Calculated properties

crystal; space group; case; functional; volume [Å³/atom]; measured
monoclinic Cd1 Cl1 In1 S2; P2/m; -; PET-MAD-S 1.6 (machine-learned potential); 24.0; -
orthorhombic gallium niobate; Cmmm; ε_biax = +0.5% in the (001) plane; PET-OMat-S+D3(BJ) (machine-learned potential); 11.3; unstrained GaNbO4 (C2): volume = 12.59 Å³/atom (diffraction)
wurtzite boron phosphide; -; -; DFT (r2SCAN); 11.7; BP (F-43m): volume = 11.77 Å³/atom (diffraction)
Ti2CuAl3; Cm; +1.5% biaxial strain in the (010) plane; MACE-MPA-0 (machine-learned potential); 15.5; -
trigonal B3 In1 N2 P2; P3m1; -; DFT-PBEsol; 11.1; -
trigonal Al2 Ga4 N3 P3; P3m1; ε_biax = +2% in the (0001) plane; CHGNet 0.3.0 (machine-learned potential); 15.9; -
tetragonal Al6 V1 Zr1; P4/mmm; -; DFT-PBEsol; 15.8; -
Mg3ZnS3Se; Pmm2; -1% biaxial strain in the (001) plane; PET-MAD-S 1.6 (machine-learned potential); 22.5; -
HfZrCN; R3m; -3% biaxial strain in the (0001) plane; DFT-PBEsol; 11.6; -
tetragonal Ba1 O6 Pb2 Sr1; P4/mmm; -; DFT-PBEsol; 15.5; -
tetragonal Ag1 As2 Ba1 Rh1; I-4m2; -; SevenNet-l3i5 (machine-learned potential); 22.4; -
RuO4; C2/c; -; r2SCAN+D3(BJ); 14.6; -
YScIn2N4; I4/mmm; -; SevenNet-l3i5 (machine-learned potential); 13.2; -
tetragonal ordered Sc0.8Al0.2N; I4/mmm; -; CHGNet 0.3.0 (machine-learned potential); 11.0; -
rhombohedral Al2 O6 Sr1 Ti1; R32; -; rigid-ion Morse (force field); 10.6; -
HfZr2TiO8; R-3m; -; DFT-PBEsol; 10.3; -
orthorhombic Bi1 Sn1; Cmce; ε_[010] = -0.75%, uniaxial; DFT-PBE; 30.2; -
hexagonal Ba3 H6 N2 Se12 Sr1; P-6; external pressure of 4 GPa; PET-OMAD-S+D3(BJ) (machine-learned potential); 19.3; -
rhombohedral Cd3 Pb1 S4; R3m; -; DFT-PBEsol; 26.9; -
hexagonal C3 Mo1 Nb1 W1; P-6m2; P-6m2-ordered, unlike-pair fraction 14%; PET-OMat-S (machine-learned potential); 10.9; -
trigonal Mg3 Se2 Te1; P3m1; ε_biax = -0.75% in the (0001) plane; DFT-PBEsol; 28.2; -
rock-salt InN; Fm-3m; -; optB88-vdW; 13.3; InN (P63mc): volume = 15.39 Å³/atom (diffraction)
hexagonal Cu1 Sn3 Zr5; P6_3/mcm; ε_[0001] = -1.5%, uniaxial; DFT-PBEsol; 20.3; -
tetragonal Al2 Hg1 S4; P-42m; -; PET-OMAD-S+D3(BJ) (machine-learned potential); 21.1; Al2 Hg1 S4 (I-4): volume = 22.07 Å³/atom (diffraction)